First-principles data

When MoFe (P4/mmm) is calculated with GGA-PBE, the E_f is 0.16 eV per atom.

We ran PET-OMat-S (machine-learned potential) on Ga3N2Sb (P3m1) and found that its mean atomic volume is 16.8 Å³/atom.

When YTaO4 (P21) (+1% biaxial strain in the (001) plane) is calculated with GGA-PBEsol, the lattice constant a is 5.186 angstrom, the cell parameter along the b axis is 5.232 angstrom, the cell parameter along the c axis is 5.295 angstrom, the density ρ is 7.796 g/cm³, the average nearest-neighbor distance is 2.040 angstrom and the shortest Ta–neighbor distance in the first coordination shell is 1.971 angstrom. Experimentally, unstrained YTaO4 (phase not stated) has a density of 7.5 g/cm³ (Nb-activated phosphor).

When HfFe6Ge6 (P6/mmm) (spins alternating (0001) planes) is calculated with GGA-PBE, the DOS within ~0.4 eV of E_F is 0.831 states/eV per atom and the largest local spin magnetic moment μ_spin is 1.574 Bohr magnetons. In experiments on HfFe6Ge6 (P6/mmm), the ordered moment is 1.9 μB (for Fe, powder neutron diffraction at low temperature).

We ran optB88-vdW on Sc2TeSe (R-3m) and found that its mean atomic volume is 23.1 Å³/atom.

When K2GeBr6 (P21/c) is calculated with r²SCAN, the density ρ is 3.699 g/cm³, the average nearest-neighbor distance is 2.688 angstrom, the lattice constant a is 7.334 angstrom, the cell parameter along the b axis is 7.372 angstrom, the cell parameter along the c axis is 12.74 angstrom and the β (conventional cell) is 124.8 °.

When ZrC (F-43m) (on the lattice of SnC) is calculated with HSE, the calculated minimum direct band gap is 1.201 eV.

When Ga2Al2P3As (R3m) is calculated with GGA-PBE, the mean atomic volume is 21.5 Å³/atom.

When TaMoW2 (F-43m) is calculated with rev-vdW-DF2, the bulk modulus B_0 is 275 GPa.

When MoRu3 (P63/mmc) is calculated with GGA-PBEsol, the DOS within ~0.2 eV of E_F is 0.912 states/eV per atom.

When In2TeS (Fmmm) (-0.8% biaxial strain in the (001) plane) is calculated with r²SCAN, the lattice constant a is 6.929 angstrom, the cell parameter along the b axis is 11.66 angstrom, the cell parameter along the c axis is 11.84 angstrom, the density ρ is 5.409 g/cm³, the average nearest-neighbor distance is 2.820 angstrom and the shortest Te–neighbor distance in the first coordination shell is 2.808 angstrom.

When HfWS5 (I4mm) is calculated with AM05, the E_f is -0.47 eV per atom.